DFT results

When TlIn3SbBi3 (space group Amm2) is calculated with LDA, the calculated E_g is 0.00 eV.
When an ultrathin sheet of BiSbSe3 (+1% uniaxial strain along a shortest lattice vector) is calculated with HSE06@PBE (remark: doubtful), the ionization potential is 6.00 eV.
When HfZrTiTe6 (space group R3) is calculated with PBE+D3(BJ), the mass density is 7.293 g cm⁻³, the nearest-neighbor distance averaged over all atoms is 2.806 angstrom, the lattice parameter a is 6.625 angstrom, the lattice parameter c is 19.47 angstrom and the mean Te-site bond distance (CN = 3) is 2.838 angstrom.
When Na4PtPd (space group R-3m) is calculated with GGA-PBEsol, the frequency of the lowest Γ-point optical mode (negative values denote imaginary frequencies) is 38.58 cm⁻¹.
As measured, AlSb (F-43m) has a static permittivity of 11.63 (cubic). We ran GGA-PBEsol on B3 aluminium antimonide and found that its static dielectric constant κ is 13.2.
When ordered InSb0.2As0.8 (space group Cm) is calculated with SevenNet-l3i5 (machine-learned potential), the frequency of the lowest Γ-point optical mode (negative values denote imaginary frequencies) is 37.13 cm⁻¹.
When FeAg3 (space group Pmm2) is calculated with GGA-PBEsol, the density of states N(E) averaged over approximately E_F ± 0.2 eV is 0.740 states/eV per atom, the spin polarization near the Fermi level is -65.10 % and the largest on-site spin moment is 2.857 μ_B.
When ordered Sn0.5Si0.5O2 (space group P2_1) (+0.75% uniaxial strain along [001]) is calculated with GGA-PBEsol, the average electron effective mass is 0.59 mₑ.
When CrMoCN (space group P3m1) (-1% biaxial strain in the (0001) plane) is calculated with GGA-PBEsol, the out-of-plane strain normal to (0001) is 1.022 %.
We ran LAK on HfZrSnS6 (space group P3m1) and found that its orientationally averaged effective hole mass (harmonic average) is 0.892 mₑ.
In the lab, Ca2PbO4 (Pbam) shows a volume of 13.73 Å³/atom (diffraction). When dicalcium lead tetraoxide (Ca2PbO4) (space group Pbam) is calculated with r²SCAN, the cell volume per atom is 13.9 Å³ per atom.
We ran LDA on ordered HgTe0.5S0.5 (space group P4/mmm) (at 1 GPa) and found that its cell volume per atom is 23.1 Å³ per atom.